When CsKPbF6 (P3m1, no. 156) (-3% isotropic strain within the (0001) plane) is calculated with HSE06, the calculated minimum direct band gap is 5.670 eV.
We ran B3LYP on Al7P3As2Sb2 (R3m, no. 160) (in the unit cell of Ga7P3As2Sb2) and found that its calculated minimum direct band gap is 1.748 eV.
We ran HSE06 on HgCdC4N4S4 (I-4) and found that its calculated minimum direct band gap is 3.729 eV. When it is measured, the band gap is 3.27 eV.
When ordered Mg0.5Zn0.5O (R-3m, no. 166) is calculated with r2SCAN, the calculated minimum direct band gap is 3.702 eV. Experiment gives Mg0.5Zn0.5O (alloy, P63mc) a band gap of 4.5 eV (film).
When HfSnO4 (Cmmm, no. 65) (at 2.5 GPa) is calculated with HSE06, the calculated minimum direct band gap is 4.263 eV.
When K3Zn2F7 (I4/mmm) is calculated with MS0, the calculated minimum direct band gap is 6.031 eV.
We ran RS-DDH on BaLu2S4 (Fd-3m, no. 227) and found that its calculated minimum direct band gap is 4.179 eV.
When sphalerite zinc selenide (+3% axial strain in the [111] direction) is calculated with DSH, the calculated minimum direct band gap is 2.650 eV. Experimentally, unstrained ZnSe (zincblende, F-43m) has a band gap of 2.7 eV (298 K).
When IF3 (iodine trifluoride) (Cmc2_1, no. 36) is calculated with HSE06+D3(BJ) (remark: doubtful: the cell's symmetry or starting geometry may have kept it from a lower structure), the calculated minimum direct band gap is 3.808 eV.
We ran PBEsol on AgIn5S4Se4 (P-42m) and found that its calculated minimum direct band gap is 0.385 eV.
When PbGeSiN4 (Imma) is calculated with HSE06, the calculated minimum direct band gap is 1.258 eV.
We ran MN12-SX on ordered CdS0.2Te0.8 (R3m, no. 160) (+1.6% axial strain along [1-100] at fixed cross-section) and found that its calculated minimum direct band gap is 1.001 eV.